First-principles data

With DFT-r2SCAN, we obtain for the Ga-Sn compound GaSn in I-4m2 a computed energy band gap of 0.0 eV.
With PBE0@PBE, we obtain for the (010) surface plane of diaspore (HAlO2) in Pnma (7.1 Å film) a computed energy band gap of 6.4 eV.
Calculations on the (110) surface of α-Sn in Fd-3m (11.5 Å film, hydrogen-capped) with DFT-PBEsol yield a computed energy band gap of 0.4 eV. In experiments on bulk Sn (Fd-3m), the band gap is 0 eV (at an unstated temperature).
With DFT (LDA), we obtain for a slab cut parallel to the (100) plane of NiGe (nickel monogermanide) (about 8 Å thick, with Al for the outermost Ge) a computed energy band gap of 0.0 eV.
Calculations on the (11-20) surface of CuPt-ordered In2PAs in R3m (4.2 Å film) with DFT-PBEsol yield a computed energy band gap of 1.6 eV.
With DFT-HSE06, we obtain for the (10-11) surface plane of BeF2 (beryllium difluoride) in P6_222 (6.6 Å film) a computed energy band gap of 9.0 eV.
With DFT (LDA), we obtain for a 2D sheet of PbBr2 (lead dibromide) in R-3m (3 layers) a computed energy band gap of 2.4 eV. In the lab, bulk PbBr2 (Pnma) shows a band gap of 4.1 eV (8 K, two-photon excitation spectroscopy).
With DFT-PBEsol, we obtain for Zn2CdS3 (zinc cadmium sulfide) in Cmc2_1 a computed energy band gap of 1.7 eV.
With DFT-PBE, we obtain for ordered Hg0.8Zn0.2Se in R3m a computed energy band gap of 0.0 eV.
With DFT-PBEsol, we obtain for WZ indium monophosphide a computed energy band gap of 0.4 eV. Experimentally, InP (P63mc) has a band gap of 1.42 eV (nanostructure, 300 K, photoluminescence).
With PW91, we obtain for InGaS3 (indium gallium sulfide) in R3c (remark: doubtful: the gap is so narrow that the bands may be crossed or inverted) a computed energy band gap of 0.1 eV. As measured, InGaS3 (P61) has a band gap of 2.73 eV (imaging spectroscopic ellipsometry).
With DFT-HSE06, we obtain for CsPbI2Br perovskite in P4/mmm a computed energy band gap of 2.0 eV.